Calculated properties

Nb2O5 (space group Cmcm) by hybrid DFT (HSE06) → formation enthalpy -2.70 eV per atom [experiment: Nb2O5 (high-temperature form, P2/m): formation enthalpy = -454 kcal/mol (298 K)]
Mg2Zn3SeS4 (space group I-4m2) by DFT (r2SCAN) → formation enthalpy -1.19 eV per atom
AlAsS3 (space group C2/m) by optB86b-vdW → formation enthalpy -0.63 eV per atom
Bi2Sn2Te5 (space group P-3m1) by r2SCAN+rVV10 → formation enthalpy -0.25 eV per atom
LiAs (space group P21/c) by r2SCAN+rVV10 → formation enthalpy -0.57 eV per atom
Mo4N3 (space group I4/mmm) by DFT (r2SCAN) → formation enthalpy -0.25 eV per atom
Ag2MgSiS4 (space group I-42m) by DFT (r2SCAN) → formation enthalpy -0.77 eV per atom
Sc6WO12 (space group R-3) by r2SCAN+rVV10 → formation enthalpy -3.62 eV per atom [experiment: formation enthalpy = -6577.2 kJ/mol, or -3.5878 eV/atom]
K2Se5 (space group P212121) by r2SCAN+rVV10 → formation enthalpy -0.69 eV per atom
YZr26O54 (space group Fm-3m) by DFT (r2SCAN) → formation enthalpy -3.67 eV per atom
Sb2TeSe2 (space group R3m) by r2SCAN+rVV10 → formation enthalpy -0.23 eV per atom
CdTe2 (space group Pa-3) by r2SCAN+rVV10 → formation enthalpy -0.31 eV per atom
Y15FeO16(O2)8 (space group Cm) by PBE0 → formation enthalpy -2.96 eV per atom
CaB2C6 (space group Fmm2) by DFT (r2SCAN) → formation enthalpy -0.21 eV per atom
KAgSe (space group Cmcm), non-spin-polarized by r2SCAN+rVV10 → formation enthalpy -0.76 eV per atom
PbLa3I3 (space group I4132) by r2SCAN+rVV10 → formation enthalpy -1.37 eV per atom
La2Al3Si (space group Pmm2) by DFT (r2SCAN) → formation enthalpy -0.64 eV per atom
CuAl2-type CrSb2 (space group I4/mcm), no spin by DFT (r2SCAN) → formation enthalpy 0.38 eV per atom
Mo5GeB2 (space group I4/mcm) by DFT (r2SCAN) → formation enthalpy -0.31 eV per atom
LiHf3N4 (space group Pm-3m) by DFT (r2SCAN) → formation enthalpy -1.78 eV per atom
PaZr2 (space group P-6m2) by r2SCAN+rVV10 → formation enthalpy 0.06 eV per atom
FeNiPt6 (space group P4/mmm) by DFT (r2SCAN) → formation enthalpy -0.20 eV per atom
Ti2V4O9 (space group P-3c1) by r2SCAN+U+rVV10 → formation enthalpy -2.80 eV per atom
Sc4Ge2C (space group I4/mmm) by DFT (r2SCAN) → formation enthalpy -0.89 eV per atom
Ta8Zn (space group I4/mmm) by DFT (r2SCAN) → formation enthalpy 0.01 eV per atom
Ag2Te4O11 (space group P-1) by DFT (r2SCAN) → formation enthalpy -0.88 eV per atom
ZrCoGe3 (space group Pbcm) by DFT (r2SCAN) → formation enthalpy -0.40 eV per atom
BaCu2Se2 (space group Pnma) by r2SCAN+rVV10 → formation enthalpy -1.06 eV per atom
Sc4IrIn3 (space group P4/mmm) by r2SCAN+rVV10 → formation enthalpy -0.70 eV per atom
Bi2WO6 (space group C2/m) by DFT (r2SCAN) → formation enthalpy -1.82 eV per atom [experiment: Bi2WO6 (Pca21): formation enthalpy = -1441 kJ/mol, or -1.659 eV/atom (oxide-melt solution calorimetry)]
NiCr2O4 (space group I41md) by DFT (r2SCAN) → formation enthalpy -2.06 eV per atom [experiment: NiCr2O4 (phase not stated): formation enthalpy = -1374.1 kJ/mol (298 K)]
Sr2IrZn (space group R3m) by rev-vdW-DF2 → formation enthalpy -0.32 eV per atom